Computed values

monoclinic InAl₄P₃As₂ (Cm), carbon-for-phosphorus substitution (next to 4 Al), 1 in 9 / WC / calculated largest energy gap near the Fermi level 1.115 eV / calculated E_gap (HOMO-LUMO) 0.000 eV
orthorhombic antimony selenide (Sb₂Se₃) (Pnma), sheet, 2 layers / LDA / valence band maximum below the vacuum level 5.0 eV [lab value: Sb2Se3 (orthorhombic, Pbnm setting, Pnma): ionisation energy 5.13 eV ((100) face, XPS valence band edge and secondary electron cut-off)]
rhombohedral InSbSe₃ (R3m) / PBE+D4 / c13 23.57 GPa / c33 40.74 GPa / c44 13.76 GPa / Poisson's ratio from the Hill-averaged bulk and shear moduli 0.296
InN (F-43m), (110) surface, 5.3 Å film / PBE / valence band maximum below the vacuum level 5.2 eV